MnNiZn (P4mm) by PBE → E_f -0.1 eV/atom
La2Mn2O3Se2 (I4/mmm) by r2SCAN → E_f -2.5 eV/atom
MnCoRh3Be (P4/nmm) by r2SCAN → misfit strain for the best symmetry-preserving match to Si(001) 4.3 %, smallest commensurate supercell area on Si(001) with at most 2% strain 133 Å², in-plane strain for the best simple symmetry-conserving match to the silicon (001) substrate 4.3 %, misfit strain for the best simple lattice match to Si(001) 4.3 %
Mn6NiZnSn (P3m1) by r2SCAN → cell volume per atom 15 Å³ per atom
MnFe6PtN2 (I4/mmm) by r2SCAN → magnetic moment 2.1 μB per atom
inverse Heusler Mn2NiSn by r2SCAN → E_f -0.1 eV/atom
antifluorite lithium telluride, partner: Li(001), face: (1 1 0) by r2SCAN → adhesion work on the Li(001) surface (r2SCAN meta-GGA) 0.41 J/m^2
MnP (Fm-3m) by r2SCAN → cell volume per atom 16 Å³ per atom [experiment: MnP (Pnma): volume = 12.34 Å³/atom (diffraction)]
HTT La2NiO4 by r²SCAN+U → E_f -3.0 eV/atom
BaSrB2O5 (P4/nbm) by r2SCAN → cell volume per atom 13 Å³ per atom
T′-phase lanthanum cuprate by r2SCAN → magnetic moment 0.0 μB per atom
Ba2(BO3)I (P-42_1m) by PBE → magnetic moment 0.0 μB per atom
TiOsP (P-62m) by r2SCAN → lattice mismatch strain on AlN(0001) (best symmetry-preserving match) 0.3 %, area of the smallest interface cell matching the AlN(0001) substrate to within 2% 33 Å², in-plane strain for the best simple epitaxial match to (0001)-oriented AlN 0.3 %
HfCoNi (I4mm) by r2SCAN → cell volume per atom 14 Å³ per atom
Ca9Sb2As4O2 (I4/m) by r2SCAN → computed energy gap 1.5 eV
CuCo3SnSe5 (P-4m2) by r2SCAN → magnetic moment 0.0 μB per atom
Mn4Ru2TlTe2 (P4/mmm) by r2SCAN → magnetic moment 0.0 μB per atom
tetragonal La2CoO4 (I4/mmm) by r2SCAN → max. atomic moment 2.35 μB, μ0M 0.00 T, energy advantage of parallel spin alignment over the best alternative arrangement -80 meV per magnetic atom [experiment: La2CoO4 (Cmce): ordered moment = 2.9 μB (for Co)]
Mn5Ir2PtTe2 (P4/nmm) by PBE → crystal density 9.55 g cm⁻³, signed distance to the hull of all other phases (positive above) 1 meV atom⁻¹, cohesion energy 4.74 eV/atom, density of states at the Fermi level 0.38 per eV per atom
beta-lithium antimonide, partner: Li(001) by PBEsol → work of adhesion to Li(001) (PBEsol) 0.86 J/m^2
ZnAc2HfO6 (I4/m) by r2SCAN → E_f -3.3 eV/atom
Be5Mn2Cr2S9 (I-4m2) by r2SCAN → magnetic moment 0.0 μB per atom